Calculated properties

Task: estimate the PBEsol result for trigonal Te (P3221) (+1.6% uniaxial strain along [1-100], other dimensions held).
Answer: nearest-neighbor distance averaged over all atoms 2.906 Å, minimum first-shell coordination distance d_min of Te 2.904 Å and longest Te bond length in the first coordination shell 2.910 Å

Task: estimate the PBEsol result for AlB2-type TiB2 (P6/mmm).
Answer: DOS near EF (about ±0.2 eV) 0.135 states/eV per atom

Task: estimate the PBEsol result for hexagonal La2O3 (P-3m1) (remark: without LO-TO splitting).
Answer: top zone-centre optical mode 439 cm⁻¹
Experiment gives it a highest zone-centre phonon of 408 cm⁻¹ (single crystal, Raman spectroscopy).

Q: What does r²SCAN give for YRe2SiC (Cmcm)?
A: The longest Si bond length in the first coordination shell is 2.490 Å.

Q: What does PBE give for YLuAl2O6 (P-3m1) (biaxially strained by +1.6% in the (0001) plane)?
A: The a-axis lattice constant is 3.485 Å, the unit-cell parameter c is 11.29 Å, the density ρ is 5.786 g/cm³, the nearest-neighbor distance averaged over all atoms is 1.941 Å, the minimum first-shell coordination distance d_min of Lu is 2.236 Å and the longest Lu bond length in the first coordination shell is 2.236 Å.

Task: estimate the SevenNet-l3i5 (machine-learned potential) result for PtRu3SiGe3 (Pm).
Answer: arithmetic mean of the Voigt and Reuss shear moduli 51.19 GPa and modulus of elasticity (Hill average) 139.9 GPa

Q: What does rigid-ion Morse (force field) give for Mg3ZnSn2O8 (R-3m)?
A: The single-crystal elastic constant C44 is 43.80 GPa, the Poisson's ratio from the Hill-averaged bulk and shear moduli is 0.353, the longitudinal acoustic velocity (polycrystalline average) is 6.452 km/s, the shear sound speed (polycrystalline) is 3.079 km/s and the θD from the mean sound velocity is 456.6 K.

Q: What does PBEsol give for InAlO3 (C2/m) (remark: doubtful)?
A: The hole conductivity effective mass (directional harmonic mean) is 0.800 mₑ.

Task: estimate the PET-OMAD-S (machine-learned potential) result for SbPbS2 (P63/mmc).
Answer: volume 26 Å³ per atom

Q: What does vdW-DF-cx give for MnSiN2 (Pna21) (no spin)?
A: The theoretical electronic band gap is 0.0 eV.
When MnSiN2 (Pna21) is measured, the band gap is 3.5 eV (powder, diffuse reflectance).

Task: estimate the LDA result for anti-CdI2-type Ti2O (under biaxial strain of +1.5% in the (0001) plane, other dimensions fixed).
Answer: DOS near EF (about ±0.2 eV) 0.366 states/eV per atom, E_strain 7.652 meV atom⁻¹ and average in-plane normal stress (+ tensile, − compressive) 6.697 GPa

Task: estimate the PBEsol result for BaCaZr2O6 (Pmm2).
Answer: enthalpy of formation -3.3 eV/atom